F6 Sn1 Zr1, free-standing 2D crystal, in-plane ε_xx = ε_yy = -1% | HSE06@PBE | calculated E_g 6.4 eV
B1 In1 N2 in R3m | DFT (r2SCAN) | calculated E_g 1.2 eV
Na1 P1 Se1 Te1 in P3m1 | HSE06@PBE | calculated E_g 0.3 eV
carbon dioxide (CO2) in C2 | HSE06@PBE | calculated E_g 10.1 eV
Zn2SSe in R3m, +1.6% uniaxial strain along [0001] | DFT-PBE | calculated E_g 1.5 eV
S3 Se1 Sn2 in Cm | PBEsol+D3 | calculated E_g 0.8 eV
Mo1 O8 W3, free-standing 2D crystal | HSE06@PBE | calculated E_g 2.1 eV
Ba2HfCrO6 in P4/mmm | DFT-PBE | calculated E_g 0.0 eV
indium nitride (InN), uniaxial strain ε = +3% along [0001] | DFT-PBE | calculated E_g 0.0 eV; vs measured: unstrained InN (P63mc): band gap = 0.7 eV (approximate)
CuPt-ordered InGaP2 in R3m, at 1.5 GPa | HSE06@PBE | calculated E_g 1.6 eV; vs measured: InGaP2 (CuPt-ordered, R3m) at ambient pressure: band gap = 1.8 eV (298 K, spontaneously ordered sample, approximate value)
Bi1 K1 O6 Zr2 in C2/m | DFT (r2SCAN) | calculated E_g 3.3 eV
Ge5 Sn1 in I-4m2 | DFT (LDA) | calculated E_g 0.0 eV
Mo1 Se4 W1, free-standing 2D crystal, uniaxial ΔL/L_0 = +2.4% along the in-plane direction orthogonal to a shortest lattice vector | hybrid DFT (HSE06) | calculated E_g 2.0 eV
27R-SiC in R3m | DFT-PBEsol | calculated E_g 1.9 eV; vs measured: SiC (4H, P63mc): band gap = 3.26 eV (below 5 K)
Au1 Cu1 Sn8 in C222, under biaxial strain of +1% in the (001) plane | optB88-vdW | calculated E_g 0.0 eV
Mo2 S5 Se3 W2 in P3m1 | GFN1-xTB (tight binding) (remark: doubtful: it relaxed to a cell whose proportions differ from the given one's by over 8%) | calculated E_g 0.1 eV
wurtzite aluminum antimonide in P6_3mc, [11-20], [0001] shear strain component = +3% | HSE06@PBE | calculated E_g 1.5 eV; vs measured: unstrained AlSb (sphalerite, F-43m): band gap = 1.6 eV (298 K)
Ta2 W1 in Fmmm, uniaxial strain ε = -0.75% along [100] | r2SCAN+rVV10 | calculated E_g 0.0 eV
Cd3 Se2 Te2 Zn1 in Cmm2 | DFT (LDA) | calculated E_g 0.4 eV
Ga3 In1 O6 in R3 | DFT (r2SCAN) | calculated E_g 2.9 eV; vs measured: (In0.25Ga0.75)2O3 (alloy): band gap = 4.55 eV (film)
Ag1 Cd1 Zn2 in Fm-3m | DFT-PBEsol | calculated E_g 0.0 eV
niobium diselenide (NbSe2) in P6_3/mmc, under 1 GPa | PBE+D3(BJ) | calculated E_g 0.0 eV; vs measured: NbSe2 (2H, P63/mmc) at ambient pressure: band gap = 0 eV (a metal, no gap)
Co6 Cu1 in R-3m, under biaxial strain of -2% in the (0001) plane | DFT-PBEsol | calculated E_g 0.0 eV
SnGeTe2 in R-3m, +0.8% biaxial strain in the (0001) plane | HSE06@PBE | calculated E_g 0.5 eV
tin monoxide (SnO), free-standing 2D crystal, in-plane ε_xx = ε_yy = +1% | DFT (LDA) | calculated E_g 2.3 eV
Ag1 Cl3 Li2 in Immm, +2.4% biaxial strain in (100), no Poisson relaxation | PW91 | calculated E_g 2.6 eV
Ge1 Si1 Sn2 in Pm | DFT (r2SCAN) | calculated E_g 0.0 eV
Ba1 S6 Sn1 Ti2 in P4/mmm, under 0.5 GPa | DFT (r2SCAN) | calculated E_g 0.0 eV
Lu2 O9 Sc3 Y1 in P3m1, +3% biaxial strain in (0001), no Poisson relaxation | DFT-PBEsol | calculated E_g 3.2 eV
Cr1 Ge3 La1 in P6_3/mmc, under biaxial strain of +3% in the (11-20) plane | DFT-PBE | calculated E_g 0.0 eV; vs measured: unstrained Cr1 Ge3 La1 (hexagonal, P63/mmc): band gap = 0 eV (metallic, no gap)
tetragonal perovskite PTO | RPBE | calculated E_g 1.7 eV
Pb3 S4 Sn1 in P4/mmm, +2.4% biaxial strain in (110), no Poisson relaxation | DFT-PBEsol | calculated E_g 0.0 eV